{"compound": "AlAs", "method": "PBEsol", "hole effective mass m_h* harmonically averaged over directions [mₑ]": 0.231}
{"compound": "AlBNAs", "space_group": "R3m", "method": "PET-OMat-S (machine-learned potential)", "lowest optical phonon frequency at Γ (imaginary shown as negative) [cm-1]": 153.5, "directionally averaged lattice thermal conductivity κ_L at room temperature [W m-1 K-1]": 118.2, "lattice thermal conductivity perpendicular to the c axis at room temperature [W m-1 K-1]": 136.4, "lattice thermal conductivity in the c direction at room temperature [W m-1 K-1]": 81.87, "average κ_L at room temperature (isotopically pure) [W m-1 K-1]": 119.3}
{"compound": "orthorhombic AgAl", "space_group": "Pmmn", "method": "PBEsol", "density of states within about 0.2 eV of the Fermi energy [states/eV per atom]": 0.230, "Fermi velocity averaged over the Fermi surface [10⁵ m/s]": 9.291, "free-carrier plasma energy averaged over all directions [eV]": 6.477, "direction-averaged resistivity scaling figure of merit (ρ_0λ) [10⁻¹⁶ Ω m²]": 13.56}
{"compound": "tetragonal TiTaRuAl", "space_group": "P4mm", "method": "PET-MAD-S 1.6 (machine-learned potential)", "atomic volume [A^3/atom]": 15.7}
{"compound": "alpha-Ti", "space_group": "P6₃/mmc", "system": "at p = 5 GPa", "method": "PBEsol", "bulk modulus B_0 [GPa]": 137, "experiment": "Ti (α (hcp), P63/mmc) at ambient pressure: bulk modulus 108.4 GPa (293 K)"}
{"compound": "rhombohedral Mg₃Sn₂S₂", "space_group": "R3̄m", "method": "PBEsol", "atomic volume [A^3/atom]": 22.1}
{"compound": "Ga2AlSbAs2", "space_group": "I-4m2", "method": "PBEsol", "ρ [g/cc]": 4.917, "⟨d_NN⟩ [Å]": 2.501, "a-axis lattice constant [Å]": 4.128, "length of lattice vector c [Å]": 17.36, "average distance from the Sb site to its 4 nearest neighbors [Å]": 2.602}
{"compound": "hexagonal NbMoHfC", "space_group": "P6̄m2", "method": "PBEsol", "remark": "without LO-TO splitting", "ω_max(Γ) [cm-1]": 641}
{"compound": "WCu", "space_group": "P4/nmm", "method": "PBEsol", "C13 [GPa]": 152.1, "C33 [GPa]": 373.2, "C44 [GPa]": 48.94, "Hill-averaged Poisson ratio": 0.360, "speed of sound (longitudinal, polycrystalline) [km/s]": 4.649, "S-wave velocity of the polycrystalline material [km/s]": 2.173}
{"compound": "hexagonal TiMoN₂", "space_group": "P6̄m2", "method": "r2SCAN", "lowest optical phonon frequency at Γ (imaginary shown as negative) [cm-1]": 163.5, "ρ_ab (phonon-limited, 300 K) [μΩ-cm]": 83.29, "phonon resistivity ρ_ph parallel to c at room temperature [μΩ-cm]": 130.1, "electron-phonon coupling strength λ": 1.165, "electronic mean free path at room temperature [nm]": 1.540}
{"compound": "B2 CsCl", "method": "PBEsol", "static dielectric constant ε_0": 8.3, "experiment": "static permittivity 7.2"}
{"compound": "wurtzite BP", "space_group": "P63mc", "system": "+0.8% biaxial strain in the (11-20) plane", "method": "GFN1-xTB (tight binding)", "hole effective mass m_h* harmonically averaged over directions [mₑ]": 0.291, "strain energy [meV per atom]": 1.943, "mean in-plane stress σ_∥ (positive = tensile) [GPa]": 3.211}
{"compound": "zincblende SiGe", "space_group": "F4̄3m", "method": "GFN1-xTB (tight binding)", "hole effective mass m_h* harmonically averaged over directions [mₑ]": 0.209}
{"compound": "cubic Na₃OI", "space_group": "Pm3̄m", "method": "PBEsol+D3(BJ)", "atomic volume [A^3/atom]": 19.2}
{"compound": "hexagonal WC", "system": "under biaxial strain of +3% in the (0001) plane", "method": "r2SCAN", "resistivity ρ at 300 K [μΩ-cm]": 16.1, "experiment": "unstrained WC (P-6m2): resistivity 19 μΩ cm"}
{"compound": "L12 YIn₃", "system": "at p = 6 GPa", "method": "r2SCAN", "resistivity ρ at 300 K [μΩ-cm]": 10.7, "experiment": "YIn3 (Pm-3m) at ambient pressure: resistivity 8 μΩ cm (single crystal, 295 K, four-wire resistance)"}